Q: What does rev-vdW-DF2 give for 3R-niobium diselenide?
A: The atomic volume is 22.4 Å³/atom.
Measurements on it find a volume of 21.62 Å³/atom (diffraction).

Q: What does SCAN+rVV10 give for MnMoCo2Ni4 intermetallic (P4/mmm) ((1,1) superlattice) (remark: doubtful)?
A: The atomic volume is 11.2 Å³/atom.

Task: estimate the DFT (PBEsol) result for ordered Co2FeAl0.5Ga0.5 (P4/mmm) ((1,1) superlattice).
Answer: atomic volume 11.1 Å³/atom

Task: estimate the PET-MAD-S 1.6 (machine-learned potential) result for Zn2Sn2Ge2P2BiAs (P1) ((1,1) superlattice).
Answer: atomic volume 23.3 Å³/atom